1. Ag$_{3}$Sn$_{2}$ [C2/m]: PBEsol volume per atom 21.0 Å3/atom
2. quaternary Heusler MnFeCoGa, (001) plane strained biaxially by +1.5%, remaining dimensions unchanged: r²SCAN net magnetic moment μ 1.80 μB per atom [measured: unstrained MnFeCoGa (F-43m): saturation moment per atom = 0.8 μB (5 K, SQUID magnetometry)]
3. TiWCo$_{2}$Si$_{4}$ [P2/m]: r²SCAN E$_{form}$ -0.26 eV atom⁻¹
4. Sn$_{3}$SeTe$_{2}$ [P$\bar{3}$m1], ε_[0001] = +1%, uniaxial: PET-OMAD-S (machine-learned potential) (remark: without LO-TO splitting) ω$_{max}$(Γ) 135 cm-1
5. ordered GeTe$_{0.5}$Se$_{0.5}$ [P4/mmm]: rev-vdW-DF2 volume per atom 24.7 Å3/atom
6. RbMnSb [P4/nmm]: SCAN highest spin moment of any atom 4.217 μ_B [measured: ordered moment = 4.22 μB (powder, for Mn, 9.9 K, neutron diffraction)]
7. C$_{10}$H$_{6}$I$_{6}$N$_{2}$O$_{2}$ [P$\bar{1}$]: SevenNet-0+D3(BJ) (machine-learned potential) (remark: doubtful: it relaxed to a cell whose proportions differ from the given one's by over 8%) lowest ω$_{opt}$(Γ) (< 0 if imaginary) 22.80 cm-1
8. NiPtO$_{3}$ [R$\bar{3}$]: r²SCAN net magnetic moment μ 0.00 μB per atom